O$_9$Pb$_3$SnTi$_2$ (space group Pm), under biaxial strain of +2% in the (001) plane
functional: LDA
calculated band gap: 2.13 eV

AgIn$_2$KSe$_4$ (space group I$\bar{4}$)
functional: GGA-PBEsol
calculated band gap: 0.47 eV

ordered Zr$_{0.5}$Ti$_{0.5}$O$_2$ (space group Pc), sheared by +5.4% between the [001] and [010] axes
functional: GLLB-SC
calculated band gap: 5.21 eV
lab value: unstrained Zr0.5Ti0.5O2 (alloy, Pbcn): band gap 3.65 eV (diffuse reflectance at room temperature)

K2TaNbO6 (space group Fm-3m)
functional: TPSS
calculated band gap: 1.81 eV
lab value: KTa0.5Nb0.5O3 (alloy): band gap 3.6 eV

Zn3SSe2 (space group P3m1)
functional: HSE06@PBE
calculated band gap: 2.51 eV

ordered W$_{0.75}$Mo$_{0.25}$Te$_2$, 2D form
functional: HSE06@PBE
calculated band gap: 1.63 eV

HfO$_4$Sn (space group F$\bar{4}$3m)
functional: LDA
calculated band gap: 3.93 eV

Mo$_2$Si$_8$TaW (space group I$\bar{4}$m2), under biaxial strain of +3% in the (001) plane
functional: GGA-PBEsol
calculated band gap: 0.00 eV

ordered MgSn$_{0.5}$Si$_{0.5}$N$_2$ (space group I$\bar{4}$), under biaxial strain of +2% in the (001) plane
functional: HSE06@PBE
calculated band gap: 3.28 eV

BaSr2Hf3O9 (space group P-3m1)
functional: GGA-PBEsol
calculated band gap: 3.66 eV

BrClH$_4$NiO$_2$ (space group Cm)
functional: HSE
calculated band gap: 3.74 eV

ordered In$_{0.5}$Ga$_{0.5}$ (space group R$\bar{3}$m)
functional: WC
calculated band gap: 0.00 eV

beta-lithium phosphate (space group Pmn2$_1$), (100) biaxial strain, ε$_∥$ = +1.5%, ε$_⊥$ = 0
functional: HSE06@PBE
calculated band gap: 7.50 eV
lab value: unstrained Li3PO4 (Pnma): optical gap 8.37 eV (single crystal, 78 K, optical absorption edge at K = 100 cm-1)

ordered Sn$_{0.5}$Ge$_{0.5}$C$_7$ (space group P$\bar{4}$m2), under biaxial strain of -1% in the (001) plane
functional: HSE
calculated band gap: 2.59 eV

strontium hafnate (space group P4/mbm), +0.75% [110] uniaxial strain
functional: r²SCAN
calculated band gap: 4.25 eV
lab value: unstrained SrHfO3 (cubic perovskite, Pm-3m): band gap 6.1 eV

GeHf$_3$O$_8$ (space group C2/m)
functional: HSE06@PBE
calculated band gap: 3.98 eV

MoNbSeTe$_3$ (space group P3m1), fixed MoVSeTe$_3$ cell
functional: LDA
calculated band gap: 0.00 eV

Cr$_2$Tl (space group I4/mmm), under biaxial strain of -1.5% in the (001) plane
functional: r²SCAN
calculated band gap: 0.00 eV

ordered InGa$_{0.5}$Al$_{0.5}$O$_3$ (space group Cm)
functional: LDA
calculated band gap: 1.84 eV

Al$_3$N$_2$P (space group Amm2)
functional: HSE06@PBE
calculated band gap: 1.52 eV

BGaSb$_2$ (space group R3m), fixed InBSb$_2$ cell
functional: r²SCAN
calculated band gap: 0.00 eV

GeSnO2 (space group P4mm)
functional: GGA-PBEsol
calculated band gap: 0.64 eV

rock-salt PbTe (space group Fm-3m), at 1 GPa
functional: GGA-PBE
calculated band gap: 0.67 eV
lab value: PbTe (cubic, Fm-3m) at ambient pressure: band gap 0.29 eV (300 K)

ordered InP$_{0.75}$As$_{0.25}$ (space group P$\bar{4}$m2)
functional: AM05
calculated band gap: 0.38 eV